Formula; Space group; Case; Functional; Remark; Largest spin moment on one atom [μB]; measured
Ra2MnF6; P-3m1; -; DFT (r2SCAN); -; 4.591; -
γ-Ni2SiO4; -; -; r2SCAN+rVV10; -; 1.659; Ni2SiO4 (Pnma): ordered moment 2.03 μB (for Ni, 2 K, neutron powder diffraction)
HfV2O6; C2/m; (110) surface, 12.9 Å film; HISS; -; 0.807; -
Rb2ReBr6; Fm-3m; -; DFT (PBEsol); not the ground state; 2.035; -
SrV3O8 (110); #12; 9.3-Å-thick slab; DFT (r2SCAN); -; 0.621; -
NaMnSi2O6; #15; -; r2SCAN+rVV10; -; 3.441; -
Cs6Cd6SCl11Br6; #12; -; revTPSS; -; 0.495; -
CdIn15Se16; P3m1; -; rVV10; doubtful: the moment doesn't fit the electron count, so bands are partly filled on this k-mesh; 0.035; -